Calculated properties

crystal	symmetry	system	observed	method	result
ZnAl2Se4 (zinc aluminum selenide)	I-4, No. 82	-	volume = 23.58 Å³/atom (diffraction)	r2SCAN	volume 24.2 Å³ per atom
NaAsF6 (sodium hexafluoroarsenate(V))	Fm-3m, No. 225	(001) surface plane, 12.1 Å thick film	-	PBEsol	mean distance to the nearest neighbour 1.823 Å; distance between the film's outermost nuclei 11.78 Å; shortest distance between two atoms 1.734 Å
ordered Hf0.5Zr0.5O2	P21/m, No. 11	(010) surface plane, 5.4 Å thick film	-	HSE06@PBE	theoretical smallest direct gap 5.569 eV
TiNiSi2	Pmmn	(100) surface, 5.8 Å film	-	PBEsol	work function 4.61 eV